With HSE06@PBE, we obtain for GeSi2O6 (C222) (+2% uniaxial strain along [010]) a calculated lowest direct band-gap energy E_dir of 6.406 eV.
Calculations on GaN (P63/mmc) with rev-vdW-DF2 yield a D_calc of 4.397 g/cm³, an average nearest-neighbor distance of 1.849 angstrom, an a-axis lattice constant of 3.203 angstrom, a lattice parameter c of 7.118 angstrom and an average Ga-site bond length (3 nearest neighbors) of 1.849 angstrom. When GaN (wurtzite, P63mc) is measured, the density is 6.15 g/cm³ (300 K).
With MACE-MPA-0 (machine-learned potential), we obtain for Pb2TiHfO6 (Amm2) (remark: without LO-TO splitting) a maximum zone-center phonon frequency (no LO-TO splitting) of 761 cm⁻¹.
Calculations on AlN with PW91 (remark: without LO-TO splitting) yield a maximum zone-center phonon frequency (no LO-TO splitting) of 706 cm⁻¹. As measured, AlN (F-43m) has a highest zone-centre phonon of 646 cm⁻¹ (film, infrared spectroscopic ellipsometry).
Calculations on Li2Co3TaO8 (R-3m) (+2% uniaxial strain along [0001]) with PET-MAD-S 1.6 (machine-learned potential) yield an atomic volume of 9.7 Å3/atom.
Calculations on Sc5In2N7 (I4/mmm) (-2.25% biaxial strain in the (001) plane) with GGA-PBEsol (remark: doubtful) yield an energy relative to the unstrained structure of 17.06 meV atom⁻¹.
Calculations on 27R-SiC (R3m) (+1.5% uniaxial strain along [1-100]) with GGA-PBE yield an energy relative to the unstrained structure of 3.309 meV atom⁻¹ and a σ_uniaxial (tensile > 0) of 6.781 GPa.
Calculations on SrVF6 (Cmme) with PBE+U yield a highest spin moment of any atom of 1.010 μB.